Calculated properties

Crystal & Symmetry & Case & lab value & Functional & Remark & Result \\
\hline
WSe3 & Pm-3m & +2.4% biaxial strain in the (001) plane & - & PBEsol & doubtful & lowest optical phonon at the zone centre (negative if imaginary) -79.56 cm⁻¹ \\
Bi$_2$LaNi & P4/nmm, no. 129 & - & - & PBEsol & without LO-TO splitting & highest zone-center phonon 162 cm⁻¹ \\
Mg3Hf2TiIr3Ga3 & Imm2 & - & - & HSE06 & - & volume 15.7 Å³ per atom \\
GaNiPdSc & F-43m, no. 216 & at the lattice parameters of TiPdNiGa & - & r2SCAN & - & calculated band gap 0.00 eV \\
S$_2$Sb$_2$Se & R-3m, no. 166 & (0001) plane strained biaxially by -2.25%, remaining dimensions unchanged & - & LDA & doubtful: it relaxed to a cell whose proportions differ from the given one's by over 8%; without LO-TO splitting & highest zone-center phonon 296 cm⁻¹ \\
MgZnSn2As4 & I-4 & +2% biaxial strain in the (100) plane & - & LDA & - & energy relative to the unstrained cell 4.563 meV/atom; mean in-plane stress, positive in tension 1.351 GPa \\
FRuS & P3m1, no. 156 & - & - & r2SCAN+rVV10 & - & density of states within about 0.2 eV of the Fermi level 0.469 states/eV per atom; mean Fermi velocity 1.468 10⁵ m/s; spin polarisation near the Fermi level -48.04 %; largest spin moment on one atom 0.564 μB \\
SnVS4 & R3m & on the lattice of SnMoS4 & - & optB88-vdW & - & calculated band gap 0.00 eV \\
CrB-type ScSi & Cmcm, no. 63 & uniaxial strain ∥ [010]: -1% & - & PBEsol & - & volume 17.5 Å³ per atom \\
C$_4$Mo$_2$NbTi & Pmm2, no. 25 & - & - & HISS & - & calculated band gap 0.00 eV \\
Mn$_2$O$_6$Zr & P-31m, no. 162 & at 10 GPa & - & AM05+U+SOC & not the ground state & largest spin moment on one atom 3.005 μB; largest orbital moment on one atom, in size 0.020 μB \\
h-MgO & P6$_3$/mmc, no. 194 & -1.5% biaxial strain parallel to (11-20) & - & PBEsol & - & energy relative to the unstrained cell 2.919 meV/atom; mean in-plane stress, positive in tension -2.776 GPa \\
Au$_5$Ru & Cmmm, no. 65 & - & - & LDA & - & density of states within about 0.2 eV of the Fermi level 1.002 states/eV per atom; largest spin moment on one atom 0.001 μB; spin polarisation near the Fermi level -28.50 % \\
AgCsMgSe$_2$ & Cmme, no. 67 & - & - & N12 & - & volume 30.1 Å³ per atom \\
Si$_2$TiZr$_2$ & P4/mbm, no. 127 & - & - & PBEsol & - & bulk modulus 147 GPa \\
Pb3Hg5S6Se2 & P3m1 & - & - & HSE06 & - & calculated band gap 0.50 eV \\
Br$_6$CdGeLi$_2$ & R3, no. 146 & - & - & optB88-vdW & - & elastic constant C13 20.22 GPa; elastic constant C33 43.13 GPa; elastic constant C44 11.57 GPa; Poisson's ratio (Hill average) 0.326; longitudinal speed of sound in a polycrystal 3.184 km/s; transverse speed of sound in a polycrystal 1.619 km/s \\
MgZn5Se4Te2 & P3m1 & - & - & r2SCAN & - & formation energy -0.82 eV per atom \\
F$_6$NiPd & R-3, no. 148 & [0001]–[11-20] shear strain: +2.25% & - & r2SCANh & - & largest spin moment on one atom 1.781 μB \\
delta′-NNb & P6$_3$/mmc, no. 194 & uniaxial strain ∥ [0001]: -0.8% & unstrained NNb (Fm-3m): band gap 0 eV (a metal, no gap) & HSE06 & - & calculated band gap 0.00 eV \\
Cd$_4$GeO$_8$Sn & C2/m, no. 12 & (010) plane strained biaxially by +1.5%, remaining dimensions unchanged & - & PBEsol & - & calculated band gap 0.17 eV \\
SrMgCu & P4/nmm & - & - & LDA & - & volume 23.8 Å³ per atom \\
Ti2VSi2 & P4/mbm & - & - & HSE06 & - & volume 14.2 Å³ per atom \\
P$_4$Ru$_6$Sc & P-6m2, no. 187 & - & - & rev-vdW-DF2 & - & density of states within about 0.4 eV of the Fermi level 0.477 states/eV per atom \\
Cl$_6$Rb$_3$Sc & R-3, no. 148 & - & - & HSE06 & - & calculated band gap 5.80 eV \\
NaPS & P2$_1$/m, no. 11 & - & - & optPBE-vdW & - & electron effective mass 0.37 electron masses \\
AuCuGa$_2$O$_4$ & P-6m2, no. 187 & at 4 GPa & - & HSE06 & - & lattice constant a 2.970 Å; lattice constant c 11.79 Å; density 8.555 g/cm³; mean distance to the nearest neighbour 1.938 Å; shortest distance from O to its first shell of neighbours 1.842 Å; longest distance from O to its first shell of neighbours 2.068 Å \\
AgRuSnZn & F-43m, no. 216 & - & - & r2SCAN & - & volume 16.2 Å³ per atom \\
AuH$_2$Na & R-3m, no. 166 & - & - & HSE06 & - & calculated smallest direct gap 2.989 eV \\
Ba$_2$S$_2$Se & Cmc2$_1$, no. 36 & - & - & r2SCAN+D4 & doubtful & hole mass (harmonic mean over directions) 0.681 m_e \\
CeO$_8$Sn$_3$ & Pm-3m, no. 221 & - & - & optPBE-vdW & doubtful: the gap is so narrow that the bands may be inverted & hole mass (harmonic mean over directions) 1.696 m_e \\
NNi$_6$Zn$_2$ & Fm-3m, no. 225 & - & - & PET-OMat-S (machine-learned potential) & - & bulk modulus 176 GPa \\